When an Y-for-Nb substitution (Y(Nb)) in palmierite-type Nb₂Ba₃O₈ (1 out of 4) is calculated with DFT (PBEsol), the theoretical largest gap near E_F is 3.680 eV and the theoretical gap between the highest occupied and lowest unoccupied levels is 0.030 eV. We ran PBE0 on Bi₄Mg₅Sr (P3̄m1) and found that its theoretical largest gap near E_F is 1.144 eV and its theoretical gap between the highest occupied and lowest unoccupied levels is 1.144 eV. We ran hybrid DFT (HSE06) on Pb substituting for Li in LiTaF6 (R-3) (1 in 4) and found that its theoretical largest gap near E_F is 5.656 eV, its theoretical gap between the highest occupied and lowest unoccupied levels is 0.000 eV, its M_tot per cell is 1 μ_B and its maximum atom-resolved spin moment is 0.271 μ_B. We ran hybrid DFT (HSE06) on CsH2AsO4 (Fdd2) and found that its theoretical largest gap near E_F is 6.027 eV and its theoretical gap between the highest occupied and lowest unoccupied levels is 6.027 eV. When a Sb-for-P substitution (Sb(P)) (site 3 of 4) in ordered InP₀.₅As₀.₅ (P3m1) (1 out of 12) is calculated with DFT (r2SCAN), the theoretical largest gap near E_F is 0.443 eV and the theoretical gap between the highest occupied and lowest unoccupied levels is 0.443 eV. When a neutral Te-on-Hg antisite in CsNaHgTe2 (I-4m2) (45-atom cell) is calculated with DD-RSH-CAM, the theoretical largest gap near E_F is 1.489 eV and the theoretical gap between the highest occupied and lowest unoccupied levels is 1.489 eV. We ran HSEsol on a Li-for-Na substitution (Li(Na)) in NaBH₃ (P1̄) (1 out of 12) and found that its theoretical largest gap near E_F is 5.849 eV and its theoretical gap between the highest occupied and lowest unoccupied levels is 5.849 eV. When undoped YNbO4 (monoclinic fergusonite, C2/c) is measured, the band gap is 4.56 eV (powder, 300 K, diffuse reflectance). When Se substituting for O (3-fold site) in fergusonite YNbO4 (C2/c) (1 in 16) is calculated with DD-RSH-CAM, the theoretical largest gap near E_F is 4.400 eV and the theoretical gap between the highest occupied and lowest unoccupied levels is 4.400 eV. We ran hybrid DFT (HSE06) on IrRhB₂O₆ (R3̄) and found that its theoretical largest gap near E_F is 3.004 eV and its theoretical gap between the highest occupied and lowest unoccupied levels is 3.004 eV. When a neutral Bi-on-Y antisite (Bi(Y)) in BiY₂SbO₈ (Cmmm) (24 atoms per supercell) is calculated with HSEsol, the theoretical largest gap near E_F is 1.526 eV and the theoretical gap between the highest occupied and lowest unoccupied levels is 0.738 eV. When a neutral Ge-on-Se antisite (Ge(Se)) (site 3 of 5) in Ge₇SSe₅Te (Cm) (42 atoms per supercell) is calculated with hybrid DFT (HSE06), the theoretical largest gap near E_F is 0.345 eV and the theoretical gap between the highest occupied and lowest unoccupied levels is 0.000 eV. We ran rev-vdW-DF2 on ZnSi₃O₇ (Cc) and found that its theoretical largest gap near E_F is 4.256 eV and its theoretical gap between the highest occupied and lowest unoccupied levels is 4.256 eV. In experiments on undoped YInO3 (P63cm), the band gap is 3.8 eV (powder, diffuse reflectance edge). When a vanadium-for-In substitution in h-yttrium indate (1 out of 6) is calculated with hybrid DFT (HSE06), the theoretical largest gap near E_F is 2.035 eV, the theoretical gap between the highest occupied and lowest unoccupied levels is 2.035 eV, the M_tot per cell is 2 μ_B and the maximum atom-resolved spin moment is 1.634 μ_B. When AlPO4 (phase not stated) is measured, the optical gap is 8.1 eV. We ran DFT (r2SCAN) on CrVO4-type aluminum orthophosphate and found that its theoretical largest gap near E_F is 6.138 eV and its theoretical gap between the highest occupied and lowest unoccupied levels is 6.138 eV. In experiments on MgGeO3 (Pbca), the optical gap is 5.68 eV (polycrystal, 295 K, diffuse reflectance). We ran MS-PBEl on clinopyroxene magnesium metagermanate (C2/c) and found that its theoretical largest gap near E_F is 3.162 eV and its theoretical gap between the highest occupied and lowest unoccupied levels is 3.162 eV. When an I-for-Se substitution (I(Se)) in a sheet of ordered In₀.₅Ga₀.₅Se₀.₅Te₀.₅ (1 out of 9) is calculated with HISS, the theoretical largest gap near E_F is 1.405 eV, the M_tot per cell is 1 μ_B and the maximum atom-resolved spin moment is 0.061 μ_B. When ordered InTe₀.₃₇₅Se₀.₅S₀.₁₂₅ (P3m1) is calculated with HSE06+D3(BJ), the theoretical largest gap near E_F is 0.832 eV and the theoretical gap between the highest occupied and lowest unoccupied levels is 0.832 eV. When a Ga-for-N substitution (Ga(N)) in SiN₂ (Pa3̄) (1 out of 32) is calculated with DD-RSH-CAM, the theoretical largest gap near E_F is 2.429 eV, the theoretical gap between the highest occupied and lowest unoccupied levels is 2.259 eV, the M_tot per cell is 2 μ_B and the maximum atom-resolved spin moment is 0.155 μ_B. We ran r²SCAN+D3(BJ)-ATM on a Bi-for-Sn substitution (Bi(Sn)) in SnHfS₄ (C2/m) (1 out of 6) and found that its theoretical largest gap near E_F is 0.905 eV and its theoretical gap between the highest occupied and lowest unoccupied levels is 0.000 eV. When a neutral vacant O site (Va(O)) (site 2 of 4) in AsNbO₄ (P2₁) (24 atoms per supercell) is calculated with HISS, the theoretical largest gap near E_F is 2.618 eV and the theoretical gap between the highest occupied and lowest unoccupied levels is 2.618 eV. We ran hybrid DFT (HSE06) on a neutral vacant Sr site (Va(Sr)) in strontium tellurate (SrTeO₄) (I4₁/a) (24 atoms per supercell) (remark: doubtful) and found that its theoretical largest gap near E_F is 1.783 eV. We ran HISS on a neutral H vacancy (site 1 of 2) in N2H3I3 (P21/m) (32-atom cell) and found that its theoretical largest gap near E_F is 1.591 eV, its theoretical gap between the highest occupied and lowest unoccupied levels is 1.591 eV, its M_tot per cell is 1 μ_B and its maximum atom-resolved spin moment is 0.653 μ_B. We ran DD-RSH-CAM on Ta substituting for V in NaVO2F2 (P21) (1 in 4) and found that its theoretical largest gap near E_F is 6.512 eV and its theoretical gap between the highest occupied and lowest unoccupied levels is 6.512 eV. When undoped Ca3N2 (α, anti-bixbyite, Ia-3) is measured, the band gap is 1.55 eV. When Si substituting for N (site 2 of 3) in Ca3N2 (C2/m) (1 in 12) is calculated with DFT (r2SCAN), the theoretical largest gap near E_F is 0.621 eV and the theoretical gap between the highest occupied and lowest unoccupied levels is 0.621 eV. When a C-for-P substitution (C(P)) in B₄N₃P (Amm2) (1 out of 8) is calculated with TPSS, the theoretical largest gap near E_F is 0.418 eV and the theoretical gap between the highest occupied and lowest unoccupied levels is 0.000 eV. We ran DFT (PBEsol) on a neutral Se-on-Zn antisite (Se(Zn)) (site 5 of 5) in Zn₅MgS₄Se₂ (Cm) (24 atoms per supercell) (remark: doubtful) and found that its theoretical largest gap near E_F is 0.524 eV. When a F-for-O substitution (F(O)) (site 1 of 24) in K₄H₄Se₂Mo₅O₂₃ (C2) (1 out of 46) is calculated with DD-PBE0 (remark: doubtful), the theoretical largest gap near E_F is 3.756 eV. When Al₃In₂BAs₆ (Cm) is calculated with r²SCAN+D3(BJ), the theoretical largest gap near E_F is 0.683 eV and the theoretical gap between the highest occupied and lowest unoccupied levels is 0.683 eV. When a Gd-for-In substitution (Gd(In)) in cadmium indium oxide (CdIn₂O₄) (I4₁/amd) (1 out of 8) is calculated with r²SCANh, the theoretical largest gap near E_F is 2.352 eV, the theoretical gap between the highest occupied and lowest unoccupied levels is 2.352 eV, the M_tot per cell is 7 μ_B and the maximum atom-resolved spin moment is 6.923 μ_B. When Bi substituting for Pt in PtN2 (Pa-3) (1 in 8) is calculated with DD-r²SCANH (remark: doubtful: the run may have ended in a false, metastable or unconverged electronic or spin state), the theoretical largest gap near E_F is 0.824 eV, the theoretical gap between the highest occupied and lowest unoccupied levels is 0.000 eV, the M_tot per cell is 0.250 μ_B and the maximum atom-resolved spin moment is 0.048 μ_B. When Sn substituting for Bi in Cs2LiBi (Cmcm) (1 in 8) is calculated with GW (G0W0@r²SCAN) (remark: doubtful: the step to a band edge, which was taken from another method's bands, may not hold here), the theoretical largest gap near E_F is 0.733 eV and the theoretical gap between the highest occupied and lowest unoccupied levels is 0.733 eV. We ran hybrid DFT (HSE06) on a neutral vacant Cl site (Va(Cl)) in La₂CN₃Cl (Cmmm) (28 atoms per supercell) and found that its theoretical largest gap near E_F is 1.622 eV, its theoretical gap between the highest occupied and lowest unoccupied levels is 0.461 eV, its M_tot per cell is 1 μ_B and its maximum atom-resolved spin moment is 0.026 μ_B.